Crystal & Symmetry & Case & observed & Method & Remark & Result \\
\hline
B6N5P & Cm & - & - & PBE & - & shortest P nearest-neighbour distance 1.798 Å; maximum distance from P to its first-shell neighbors 1.852 Å \\
MgZnO2 & P3m1 & (0001) plane strained biaxially by +3% & - & rSCAN & - & cell volume per atom 12.0 A^3/atom \\
Ta2Nb2CN3 & P3m1 & - & - & SCAN & - & near-Fermi-level density of states (DOS, window half-width ≈ 0.2 eV) 0.250 states/eV per atom \\
Hg4MgSeTe4 & R3m & - & - & PET-OMAD-S (machine-learned potential) & - & formation energy -0.27 eV/atom \\
MgCd2S3 & P6_3mc & (10-10) plane strained biaxially by +2% & - & LDA & - & effective mass of electrons 0.15 m_0 \\
rhombohedral barium titanium oxide & - & (0001) plane strained biaxially by -3% & unstrained BaTiO3 (P4mm): electronic permittivity = 5.76 (approximate, square of visible refractive index 2.4), refractive index = 2.39 (single crystal, wavelength not explicitly stated); unstrained BaTiO3 (tetragonal, P4mm): size of the birefringence = 0.055 (single crystal, 298 K, negative, n_c - n_a = -0.055) & PBEsol & - & one-third of the trace of the high-frequency dielectric tensor 6.339; long-wavelength refractive index n_∞ averaged over polarisation directions 2.518; linear birefringence (e-ray index minus o-ray index) -0.026 \\
Li2TaNbO6 & R3 & (11-20) plane strained biaxially by -2.25% & - & PET-OMat-S (machine-learned potential) & - & E_strained − E_unstrained 9.247 meV per atom; avg. in-plane stress (+ = tension) -6.211 GPa \\
GeSiO4 & Cmmm & - & - & PBE0@PBE & - & calculated min. direct gap 5.886 eV \\
HgZnSiSe2S2 & P-4 & (110) plane strained biaxially by +3% & - & PBE0 & - & calculated min. direct gap 2.829 eV \\
Zr2V3Fe & R-3m & - & - & WC & - & cell volume per atom 15.5 A^3/atom \\
Sb2RuAlO6 & C2/m & pressurized to 6 GPa & - & PBEsol & doubtful & maximum site-projected spin moment 0.406 μB \\
Na4SnS4 (sodium orthothiostannate) & P-42_1c & +2% [110] uniaxial strain & - & r2SCAN & - & directionally averaged hole effective mass (harmonic mean) 1.148 m_0 \\
Nb3B4 & Immm & - & volume = 10.97 Å³/atom (diffraction) & PET-OMAD-S (machine-learned potential) & - & cell volume per atom 10.3 A^3/atom \\
NaFeNb2O6 & P4/mmm & - & - & PBEsol & doubtful: it includes the strain energy of another functional's geometry & formation energy -2.03 eV/atom \\
HfTiS2Se2 & - & 2D sheet, uniaxial strain of +0.5% parallel to the shortest primitive vector & - & PBE & - & E_strained − E_unstrained 0.226 meV per atom; σ_2D (uniaxial, tensile positive) 0.376 N/m \\
SbTaC2 & P3m1 & - & - & LDA & - & near-Fermi-level density of states (DOS, window half-width ≈ 0.2 eV) 0.443 states/eV per atom \\
ReGe2 & I4/mmm & - & - & PET-MAD-S 1.6 (machine-learned potential) & - & frequency of the lowest Γ-point optical mode (negative values denote imaginary frequencies) 126.6 cm^-1 \\
Sn2GeSi7 & R3m & (0001) plane strained biaxially by +3% & - & GFN1-xTB (tight binding) & - & cell volume per atom 25.1 A^3/atom \\
InSbSe2Te & R3m & - & - & PBE+D3(BJ) & doubtful: the gap is so narrow that the bands may be inverted & effective mass of electrons 0.20 m_0 \\
Co2RuSi & Fm-3m & on the lattice of Co2MnSi & - & LDA & - & mean nearest-neighbour distance 2.387 Å; mean distance between the ruthenium site and the 8 closest atoms 2.387 Å \\
RuRh & Cmmm & - & - & revPBE & - & near-Fermi-level density of states (DOS, window half-width ≈ 0.2 eV) 1.685 states/eV per atom; average Fermi velocity 4.022 10⁵ m/s \\
NbTaN2 & P-3m1 & - & - & r2SCAN & without LO-TO splitting & ω_max(Γ) 518 cm^-1 \\
CuBiF4 & Cmmm & pressurized to 12 GPa & - & PBE+D4 & doubtful & near-Fermi-level density of states (DOS, window half-width ≈ 0.2 eV) 0.330 states/eV per atom \\
CuGeSb2Te5 & P3m1 & - & - & rev-vdW-DF2 & - & lattice parameter a 4.190 Å; lattice constant c 16.68 Å; calculated density 6.665 g/cm³; mean nearest-neighbour distance 2.930 Å; shortest Ge nearest-neighbour distance 2.948 Å; maximum distance from Ge to its first-shell neighbors 2.976 Å \\
ScNbO4 (scandium orthoniobate) & P-4m2 & pressurized to 12 GPa & - & MACE-MPA-0+D3(BJ) (machine-learned potential) & - & cell volume per atom 10.0 A^3/atom \\
Sr2SnTiO6 & P4/mmm & - & - & MACE-MPA-0 (machine-learned potential) & - & cell volume per atom 13.0 A^3/atom \\
Sn3Ge3N8 & R-3m & - & - & PBEsol & - & lattice parameter a 6.098 Å; lattice constant c 15.11 Å; calculated density 7.023 g/cm³; mean nearest-neighbour distance 2.038 Å; shortest Ge nearest-neighbour distance 2.018 Å; maximum distance from Ge to its first-shell neighbors 2.059 Å \\
LaTaO2S2 & R-3m & - & - & PBEsol & - & effective mass of electrons 0.41 m_0 \\
cubic lead titanium oxide & - & - & PbTiO3 (P4mm): Debye temperature = 337 K (polycrystal, calorimetric, specific heat) & PBE & - & elastic-constant Debye temperature T_D 480.3 K \\
IrAl & R-3m & - & - & MACE-MPA-0 (machine-learned potential) & - & cell volume per atom 14.1 A^3/atom \\
NiMn & P4/mmm & - & - & PBE & - & magnetic moment per atom 0.00 μB/atom \\
Mo2Co3Ni3 & Pmmm & - & - & PBEsol & - & cell volume per atom 11.3 A^3/atom \\